* Ba2IrZnN (P4/mmm), -2% uniaxial strain along [110]: DFT-r2SCAN volume 25.3 Å³/atom
* Hf2SnS3Se3 (P3m1): vdW-DF-C09 volume 22.9 Å³/atom
* CaCu4P2 (R-3m), (0001)-plane biaxial strain: -0.5%: DFT-PBEsol volume 14.3 Å³/atom
* CeAg2In (Fm-3m): PBEsol+D3 volume 21.0 Å³/atom; vs experimental value: volume 22.45 Å³/atom (diffraction)